First-principles data

* Al3AuY3Ge2 in P-62m: PET-MAD-S 1.6 (machine-learned potential) Voigt–Reuss–Hill shear modulus 45.77 GPa, VRH Young's modulus 116.3 GPa, single-crystal elastic constant C11 124.5 GPa, single-crystal elastic constant C12 64.07 GPa, single-crystal elastic constant C13 50.90 GPa, single-crystal elastic constant C33 183.4 GPa
* K2RbH3 in Immm: r2SCAN+D4 hole effective mass m_h* harmonically averaged over directions 1.973 m_e
* AgYSr2Se4 in P2/m, 4 GPa: evGW0@r2SCAN computed direct gap E_g,dir 2.430 eV
* CdLiRbSe2 in I-4m2: HSE06 computed direct gap E_g,dir 2.460 eV
* AlGaPSb in Pmc2_1: LAK heat of formation -0.4 eV per atom
* pyrite-type tin dioxide, -0.5% [111] uniaxial strain: rigid-ion Morse (force field) strain energy per atom 0.275 meV/atom, uniaxial stress (tension positive) -1.576 GPa
* BaLaZn2In2 in P-3m1: PBEsol density of electronic states g(E) within roughly 0.4 eV on either side of the Fermi level 0.516 states/eV per atom, Voigt–Reuss–Hill shear modulus 28.41 GPa, VRH Young's modulus 70.09 GPa, maximum zone-centre vibrational frequency of the computational cell 164.7 cm-1, polycrystalline Poisson's ratio ν (Hill average) 0.234, longitudinal wave velocity of the polycrystalline aggregate 3.573 km s⁻¹
* Al4InAsSb4 in R3m, -0.75% [11-20] uniaxial strain: r2SCAN computed direct gap E_g,dir 0.268 eV
* NiCu4 in I4/m, -1.2% biaxial strain in the (001) plane: HSE03 density of electronic states g(E) within roughly 0.2 eV on either side of the Fermi level 0.309 states/eV per atom, strain energy per atom 1.668 meV/atom, mean biaxial stress (tension positive) -2.014 GPa
* AuSr2P in R3m: PBEsol (remark: without LO-TO splitting) highest optical phonon frequency at Γ 219 cm-1
* NbHfN2 in P-3m1, superlattice period 2 + 2: PBEsol heat of formation -1.6 eV per atom
* Pd3Si in Pm-3m: HISS (remark: without LO-TO splitting) highest optical phonon frequency at Γ 250 cm-1
* CdZnIn4O8 in R3m: MACE-MPA-0 (machine-learned potential) volume 14 A^3/atom
* Sn2MgS2Se in Immm: HSE06 computed direct gap E_g,dir 1.170 eV
* β-GaCo, +2% [001] uniaxial strain, lateral dimensions fixed: HSE06 computed VBM–CBM gap 0.0 eV
* AlIn2ScN4 in R-3m, ε_biax = +1.2% in the (0001) plane: PBEsol strain energy per atom 4.282 meV/atom, mean biaxial stress (tension positive) 5.329 GPa
* CuAgF6 in R-3, ε_biax = +1.2% in the (11-20) plane: PBEsol+U (remark: doubtful: a missing or small moment may come from starting with too little spin, or none) net spin moment 0.0 μ_B/atom
* Au2HPS4 in P1, +3% biaxial (001) strain at constant perpendicular cell length: r2SCAN lowest q = 0 optical phonon frequency ν_opt (minus sign if imaginary) 43.90 cm-1, average high-frequency dielectric constant 4.501, long-wavelength index of refraction (isotropic average) 2.122
* ScLi2CsBr6 in R-3: r2SCAN (remark: without LO-TO splitting) highest optical phonon frequency at Γ 311 cm-1
* FeMnNb4Ta4 in Cmmm: r2SCAN+SOC density of electronic states g(E) within roughly 0.2 eV on either side of the Fermi level 0.689 states/eV per atom
* AlCuAu2 in P4/mmm: LAK heat of formation -0.2 eV per atom
* ZrMg2N2 in P-3m1: MN15-L density of electronic states g(E) within roughly 0.2 eV on either side of the Fermi level 0.233 states/eV per atom
* Cr3VB2 in Fmm2, +0.8% [001] uniaxial strain: r2SCAN lowest q = 0 optical phonon frequency ν_opt (minus sign if imaginary) -142.6 cm-1
* PbInTe in R-3m: r2SCAN+rVV10 lowest q = 0 optical phonon frequency ν_opt (minus sign if imaginary) 17.11 cm-1
* Si3Ge in C2/m: PBEsol lowest q = 0 optical phonon frequency ν_opt (minus sign if imaginary) 79.62 cm-1
* TiSi2C3 in P3m1, +1% biaxial (10-10) strain at constant perpendicular cell length: RS-DDH computed VBM–CBM gap 1.7 eV
* Hf3O in R-3c: PBEsol lowest q = 0 optical phonon frequency ν_opt (minus sign if imaginary) 91.11 cm-1
* alpha-quartz germanium dioxide in P3_121, ε_biax = +1.5% in the (0001) plane: PBEsol (remark: without LO-TO splitting) highest optical phonon frequency at Γ 905 cm-1 [experiment: unstrained GeO2 (P3121): highest zone-centre phonon = 960 cm⁻¹ (Raman)]
* RuLaGeN in P4/nmm: PBEsol density 7.969 g/cm³, average distance from each atom to its closest neighbor 2.136 Å, lattice parameter a 3.995 Å, lattice parameter c 8.529 Å, average Ru-site bond length (4 nearest neighbors) 2.403 Å
* CuAgSb in F-43m: LAK heat of formation 0.0 eV per atom
* Mo2TaZr in Fm-3m: SCAN density of electronic states g(E) within roughly 0.2 eV on either side of the Fermi level 1.094 states/eV per atom, avg. Fermi velocity v_F 5.363 10⁵ m/s
* Cu2NiPt in I-4m2: PBEsol computed VBM–CBM gap 0.0 eV